DFT results

aluminum osmium oxide AlOsO4 (space group P21/c) | r2SCAN | volume 9.7 Å³/atom
Y3NiO6 (space group P-1) | r2SCAN+U | volume 12.9 Å³/atom
lanthanum yttrium iron silicide LaYFe2Si4 (space group Amm2) | r2SCAN | net magnetic moment 0.00 μB/atom
Cu3SiO4 (space group C2) | HSE06 | largest atomic moment 0.70 μB | magnetisation 0.00 T | lead of parallel spins over the best other order -2 meV per magnetic atom
lithium strontium osmium oxide LiSr3OsO6 (space group R-3c) | r2SCANh | largest atomic moment 1.39 μB | magnetisation 0.00 T | lead of parallel spins over the best other order -28 meV per magnetic atom
NaTiHg intermetallic (space group P4/nmm) | r2SCAN | formation energy -0.08 eV/atom
barium strontium oxide Ba3SrO3 (space group Pm-3m) | r2SCAN | formation energy -2.30 eV/atom
Rh2VIn intermetallic (space group Fm-3m), double counting: fixed, bands: r2scan, kelvin: 600 | r2SCAN+DMFT at 600 K with a fixed double counting | magnetic ions' share of the states at the poorer edge of the gap by DMFT, taken as 0 if there is no gap or a wide band sets it 0.00 %
gallium selenide GaSe (space group Pa-3) | vdW-DF-cx | volume 22.6 Å³/atom; vs expt.: GaSe (P63/mmc): volume 24.13 Å³/atom (diffraction)
Ba2Mn2BeAs2Te2 (space group P-4m2) | HSE06 | calculated band gap 1.23 eV
copper titanium oxide Cu2TiO5 (space group P1) | r2SCAN | net magnetic moment 0.00 μB/atom
α-quartz SiO2 (space group P3221) | HSE06 | calculated band gap 7.78 eV; vs expt.: band gap 8.9 eV (α-quartz)
copper manganese rhodium oxide Cu3MnRh4O9 (space group P-6m2) | r2SCAN+U | bulk modulus 195 GPa
MnFe3Al8 intermetallic (space group P4/mmm) | r2SCAN | density 4.73 g/cm³ | energy above competing phases 24 meV/atom | cohesive energy 4.06 eV/atom | states at Fermi level 0.10 per eV per atom
Mn2CuAl3 intermetallic (space group P4/mmm) | r2SCAN | formation energy -0.29 eV/atom
scandium nickel indium silicide Sc4Ni2In3Si (space group Cmmm) | r2SCAN | volume 19.3 Å³/atom